First-principles data

Task: estimate the PBEsol result for orthorhombic VO2 (vanadium(IV) oxide) (Pnma, No. 62).
Answer: largest atomic spin magnetic moment 1.023 Bohr magnetons

Q: What does r2SCAN give for monoclinic Sn3Ge2Si (Cm, No. 8)?
A: The formation energy per atom is 0.09 eV per atom.

Task: estimate the PBE result for Ge2HfZrO6 (P4/mmm) (at 10 GPa).
Answer: theoretical bandgap 1.50 eV

Task: estimate the r2SCAN result for monoclinic Pd3PtGe2Ga2 (Pm, No. 6).
Answer: density of states at the Fermi level 0.243 states/eV per atom

Task: estimate the PBEsol result for Mo (Im-3m).
Answer: bulk elastic modulus 278 GPa
Experimentally, it has a bulk modulus of 261 GPa (293 K).

Task: estimate the PBE result for rhombohedral NiFe (R-3m, No. 166).
Answer: DOS within ~0.2 eV of EF 0.891 states/eV per atom, mean carrier speed at the Fermi energy 3.542 10⁵ m/s, spin polarisation in the vicinity of the Fermi level -48.49 % and largest atomic spin magnetic moment 2.455 Bohr magnetons
As measured, NiFe (alloy, Fm-3m) has an ordered moment of 2.6 μB (for Fe, neutron diffuse scattering).

Task: estimate the HSE06 result for tetragonal GaH2F (P4/mmm, No. 123).
Answer: theoretical bandgap 0.00 eV

Task: estimate the non-SCC DFTB (tight binding) result for hexagonal SiO2 (silicon(IV) oxide) (P6_322, No. 182) (biaxially strained by +2.4% in the (0001) plane).
Answer: strain energy Es 3.268 meV/atom and mean in-plane stress σ∥ (positive = tensile) 1.464 GPa

Task: estimate the r2SCAN+rVV10 result for zinc-blende indium monoantimonide (+0.5% [111] uniaxial strain).
Answer: atomic volume 34.9 Å3/atom
Experiment gives unstrained InSb (F-43m) a volume of 33.98 Å³/atom (diffraction).

Q: What does PET-MAD-S 1.6 (machine-learned potential) give for wurtzite aluminium nitride (P6_3mc, No. 186) (biaxially strained by +2.4% in the (0001) plane)?
A: The strain energy Es is 15.51 meV/atom and the mean in-plane stress σ∥ (positive = tensile) is 9.515 GPa.

Q: What does PBEsol give for monoclinic Li7Mn4CoO12 (C2, No. 5) (biaxially strained by +2% in the (001) plane) (remark: not the ground state)?
A: The atomic volume is 8.6 Å3/atom.

Q: What does GW (G₀W₀@PBE) give for lonsdaleite (C) (P63/mmc)?
A: The theoretical bandgap is 4.46 eV.
In experiments on C (diamond, Fd-3m), the band gap is 5.4 eV (298 K).

Q: What does MACE-MPA-0 (machine-learned potential) give for monoclinic MnZnS2 (Cm, No. 8)?
A: The bulk elastic modulus is 55 GPa.

Q: What does SevenNet-0 (machine-learned potential) give for A15 V3Au (Pm-3n)?
A: The formation energy per atom is -0.04 eV per atom.

Q: What does PBEsol give for orthorhombic SnMoS4 (Imma, No. 74)?
A: The DOS within ~0.4 eV of EF is 0.486 states/eV per atom.

Task: estimate the MACE-MPA-0 (machine-learned potential) result for Ga2BAs3 (Imm2).
Answer: lowest Γ-point phonon frequency excluding acoustic modes (imaginary reported as negative) 80.55 cm-1